{"formula": "WP2", "sg": "C2/m", "case": "+1.2% uniaxial strain along [001]", "xc": "PBE", "volume [Å^3/atom]": 14.9, "lab value": "unstrained WP2 (C2/m): volume = 14.60 Å³/atom (diffraction)"}
{"formula": "CuAsBr4", "sg": "C2/m", "xc": "MACE-MPA-0+D3(BJ) (machine-learned potential)", "volume [Å^3/atom]": 26.5}
{"formula": "LuPb2AsSe6", "sg": "P4/mmm", "xc": "r2SCAN", "volume [Å^3/atom]": 28.7}
{"formula": "InGaO3", "sg": "R32", "case": "-0.5% equibiaxial strain in (0001)", "xc": "PET-OMat-S (machine-learned potential)", "volume [Å^3/atom]": 11.6, "lab value": "unstrained InGaO3 (P63/mmc): volume = 11.42 Å³/atom (diffraction)"}
{"formula": "Hg2Zn2SeTe3", "sg": "Pm", "case": "-2% equibiaxial strain in (001)", "xc": "PET-OMAD-S (machine-learned potential)", "volume [Å^3/atom]": 28.9}
{"formula": "TaSi3C2Ge2", "sg": "Pm", "xc": "PBE", "volume [Å^3/atom]": 14.6}
{"formula": "HgZnSSe", "sg": "P3m1", "case": "-3.6% biaxial strain in the (10-10) plane", "xc": "Stillinger-Weber (force field)", "volume [Å^3/atom]": 23.0}
{"formula": "Pt7PdGeSi7", "sg": "Pm", "case": "+0.75% uniaxial strain along [001]", "xc": "r2SCAN", "volume [Å^3/atom]": 15.3}
{"formula": "Mo4S3Se5", "sg": "P3m1", "case": "-0.8% equibiaxial strain in (0001)", "xc": "MACE-MPA-0+D3(BJ) (machine-learned potential)", "volume [Å^3/atom]": 19.1}
{"formula": "PdIn", "sg": "P-6m2", "xc": "PBEsol", "volume [Å^3/atom]": 17.8}
{"formula": "L12 TiZn3", "xc": "rev-vdW-DF2", "volume [Å^3/atom]": 14.8, "lab value": "volume = 15.20 Å³/atom (diffraction)"}
{"formula": "In8N5P3", "sg": "P3m1", "xc": "PET-OMat-S+D3(BJ) (machine-learned potential)", "volume [Å^3/atom]": 19.0}
{"formula": "MgCdZnS3", "sg": "P3m1", "case": "-1.2% equibiaxial strain in (0001)", "xc": "PET-OMat-S+D3(BJ) (machine-learned potential)", "volume [Å^3/atom]": 21.9}
{"formula": "In3GaP4", "sg": "P3m1", "xc": "PBEsol", "volume [Å^3/atom]": 24.0}
{"formula": "MgFeF4", "sg": "Cmmm", "case": "-2.25% uniaxial strain along [001]", "xc": "PBE+U", "volume [Å^3/atom]": 11.9}
{"formula": "CoFePt2Ni4", "sg": "Pmmm", "case": "+0.8% equibiaxial strain in (001)", "xc": "MACE-MPA-0 (machine-learned potential)", "volume [Å^3/atom]": 12.5}
{"formula": "anti-Ruddlesden–Popper Ba4As2O", "xc": "LDA", "volume [Å^3/atom]": 31.1}
{"formula": "wurtzite BN", "case": "+1% equibiaxial strain in (10-10)", "xc": "PBEsol", "volume [Å^3/atom]": 6.0, "lab value": "unstrained BN (F-43m): volume = 5.91 Å³/atom (diffraction)"}
{"formula": "InAuSe", "sg": "Cmme", "xc": "SevenNet-l3i5 (machine-learned potential)", "remark": "doubtful: it relaxed to a cell whose proportions differ from the given one's by over 8%", "volume [Å^3/atom]": 35.3}
{"formula": "RbW2O6", "sg": "Fd-3m", "case": "+0.8% equibiaxial strain in (001)", "xc": "PET-OMAD-S (machine-learned potential)", "volume [Å^3/atom]": 15.5}
{"formula": "Sn3N4", "sg": "P31c", "xc": "PBEsol", "volume [Å^3/atom]": 16.9}
{"formula": "LiAsO3", "sg": "R-3c", "xc": "PBEsol", "volume [Å^3/atom]": 11.0, "lab value": "LiAsO3 (R-3): volume = 9.48 Å³/atom (diffraction)"}
{"formula": "MnHg2S3", "sg": "I-4m2", "case": "+1% equibiaxial strain in (100)", "xc": "PET-OMat-S+D3(BJ) (machine-learned potential)", "volume [Å^3/atom]": 24.4}
{"formula": "TiNbO4", "sg": "P-4m2", "xc": "r2SCAN", "volume [Å^3/atom]": 10.3}